DFT results

[full matrix elements in PBEsol, on HSE06's bands] YAgS2 (space group P3m1), carriers: holes: hole mobility from full matrix elements = 13 cm²/(V s)
[strained cells' stresses (r2SCAN)] radium tantalum niobium selenide (RaTaNbSe4) (space group Pbcm): longitudinal modulus, as AMSET was given it = 108 GPa
[DFT (r2SCAN)] Hf3ON3 (space group I-43m): net moment = 0.00 μB per atom
[DFT-PBEsol] Na4Pd2O (space group C2/c): energy of formation = -0.49 eV per atom
[r2SCAN, Reuss's bound at 300 K] scandium aluminum oxide (Sc3Al5O12) (space group Ia-3d): Reuss bulk modulus at 300 K by r2SCAN = 185.1 GPa
[DFT (r2SCAN)] Na4Ca4Mn8Sn3Sb5 (space group P4mm): energy of formation = -0.54 eV per atom
[r2SCAN+DMFT at 600 K with no U on the anions] lanthanum titanium nitride (LaTiN2) (space group Pmmn), double counting: following, bands: r2scan, kelvin: 600, wavelength: 5000: paramagnet's gap in DMFT's optics = 0.0 eV, reflectance at 5000 nm by DMFT = 92 %, absorption coefficient at 5000 nm by DMFT = 37.0 per μm, weight of the conductivity under 0.5 eV by DMFT, as a share of the bands' = 101 %, solar absorptance of a flat surface by DMFT = 57 %, daylight transmittance of a metal's 10 nm film by DMFT = 59 %
[DFT (r2SCAN)] Ca2YC6 (space group I4/mmm): contrast of the reflectance between polarisations at 633 nm = 33 points, mean ε2 of the transitions between bands from 800 to 2500 nm = 4.7, mean absorption of a small sphere in water from 700 to 1350 nm = 34.9 μm² per μm³, mean absorption of a small sphere in water from 400 to 700 nm = 9.1 μm² per μm³
[DFT (r2SCAN)] lanthanum gold oxide (LaAuO2) (space group P6_3/mmc): density = 7.88 g/cm³, cohesive energy = 5.63 eV/atom
[DFT (r2SCAN)] Mg14GeO13 (space group R-3m): density = 3.72 g/cm³, energy above competing phases = 38 meV/atom, cohesive energy = 5.05 eV/atom, states at Fermi level = 0.02 per eV per atom
[DFT (r2SCAN)] ordered Mg0.125Zn0.875O (space group P3m1): density = 5.36 g/cm³, energy above competing phases = 12 meV/atom, cohesive energy = 3.96 eV/atom
[DFT (r2SCAN)] zirconium nitride (Zr3N2) (space group R-3c), (01-12) surface: work function = 2.94 eV
[DFT (r2SCAN)] Ge9Si (space group R3m), temperature: 300: lattice thermal conductivity along c at 300 K by the Boltzmann equation in r2SCAN = 34.62 W/(m K)
[hybrid DFT (HSE06)] NaAgTa2N4 (space group P-3m1): volume = 12.7 Å³ per atom
[Boltzmann equation in r2SCAN] RbBaSnNbO6 (space group F-43m), temperature: 300: mean lattice thermal conductivity in r2SCAN at 300 K = 9.2 W/(m K), lattice thermal conductivity in its worst direction at 300 K by the Boltzmann equation in r2SCAN = 9.23 W/(m K), ratio of the best direction's lattice thermal conductivity to the worst's at 300 K by the Boltzmann equation in r2SCAN = 1.00, mean width of the phonons, as a share of their frequency, at 300 K by the Boltzmann equation in r2SCAN = 1.70 %, share of the lattice thermal conductivity that is tunnelling between modes at 300 K by the Boltzmann equation in r2SCAN = 4.00 %
[DFT (r2SCAN)] iron germanide (FeGe) (space group Pnma): largest atomic moment = 2.28 μB, magnetisation = 0.85 T, size of the spin polarisation at Fermi level = 13 %, lead of parallel spins over the best other order = 27 meV per magnetic atom [expt.: FeGe (P213): net moment 0.5 μB/atom (on a bulk sample); FeGe (P6/mmm): ordered moment 1.7 μB (for Fe, roughly)]